When the (110) surface of CsCl-type CsI (Pm-3m) (6.4 Å film) is calculated with HSE06 hybrid DFT, the E_vac − E_CBM is 1.3 eV. When CsI (Pm-3m) is measured, the electron affinity is 0.1 eV. When a sheet of W2MoS4Se2 is calculated with DFT (PBEsol) (remark: doubtful), the E_vac − E_CBM is 4.1 eV. We ran DFT (PBE) on the (11-20) surface of InGaNAs (P3m1) (7.4 Å film) and found that its E_vac − E_CBM is 4.4 eV. We ran HSE06@PBE on a (100) slab of AsGa3P2 (Imm2) (slab thickness = 3.9 Å) and found that its E_vac − E_CBM is 3.5 eV. We ran HSE06@PBE on a (010) slab of GeO8SiSn2 (Cmm2) (slab thickness = 9.6 Å) and found that its E_vac − E_CBM is 6.0 eV. We ran RPBE on the (110) surface of rutile SnO2 (P42/mnm) (6.8 Å film) and found that its E_vac − E_CBM is 6.3 eV. In experiments on SnO2 (P42/mnm), the electron affinity is 4.8 eV. When a (100) slab of Al2In3P5 (I-4m2) (slab thickness = 8.1 Å) is calculated with DFT (PBEsol), the E_vac − E_CBM is 4.2 eV. When a (110) slab of gallium phosphide (GaP) (slab thickness = 9.6 Å) is calculated with SCAN, the E_vac − E_CBM is 4.4 eV. Experiment gives it an electron affinity of 3.74 eV ((110) face, photoemission ionisation energy less the band gap). We ran vdW-DF-C09 on a (110) slab of rubidium auride (RbAu) (Pm-3m) (slab thickness = 14.8 Å) and found that its E_vac − E_CBM is 2.6 eV. We ran PW91 on a (10-10) slab of AlN3Sc2 (P-3m1) (slab thickness = 10.8 Å) and found that its E_vac − E_CBM is 3.0 eV. We ran HSE06@PBE on a (110) film of CdTe (about 14 Å thick, with S for the outermost Te) and found that its E_vac − E_CBM is 4.2 eV. When a (001) slab of rock-salt magnesium sulfide (Fm-3m) (slab thickness = 12.9 Å) is calculated with HSE06@PBE, the E_vac − E_CBM is 2.3 eV. We ran HSE03 on a sheet of GeSb2Se4 (R3m) (1 layer) (remark: doubtful) and found that its E_vac − E_CBM is 4.7 eV. We ran HSE06+D3(BJ) on a (11-20) slab of CaO2Sr (P-6m2) (slab thickness = 5.1 Å) and found that its E_vac − E_CBM is 1.4 eV. We ran vdW-DF on a (11-20) slab of Al2NP (R3m) (slab thickness = 5.2 Å) and found that its E_vac − E_CBM is 4.3 eV. When a (11-20) slab of Al2AsInSb2 (P3m1) (slab thickness = 6.6 Å) is calculated with DFT (PBE), the E_vac − E_CBM is 4.7 eV. When a (11-20) slab of AsGa2Sb (P3m1) (slab thickness = 6.3 Å) is calculated with DFT (PBE), the E_vac − E_CBM is 4.5 eV. When a (100) slab of ferroelectric orthorhombic zirconium dioxide (slab thickness = 8.0 Å) is calculated with PBE0@PBE, the E_vac − E_CBM is 2.4 eV. Measurements on ZrO2 (phase not stated) find an electron affinity of 2.5 eV. When an ultrathin sheet of Ge2SSe (P21/m) (1-layer slab) is calculated with rVV10, the E_vac − E_CBM is 3.4 eV. We ran WC on a (10-10) slab of Mg2S3Sn (P-3m1) (slab thickness = 16.4 Å) and found that its E_vac − E_CBM is 2.9 eV. We ran DFT (PBE) on an ultrathin sheet of tungsten disulfide (WS2) and found that its E_vac − E_CBM is 3.6 eV. We ran r²SCAN+rVV10 on an ultrathin sheet of β-zirconium nitride chloride (N = 2 layers) and found that its E_vac − E_CBM is 4.7 eV. We ran PBE+D3(BJ) on the (100) surface of Ga2AlAs3 (Imm2) (6.0 Å film) and found that its E_vac − E_CBM is 4.8 eV. When a (11-20) slab of GaInN2 (R3m) (slab thickness = 8.5 Å) is calculated with vdW-DF-cx, the E_vac − E_CBM is 4.6 eV.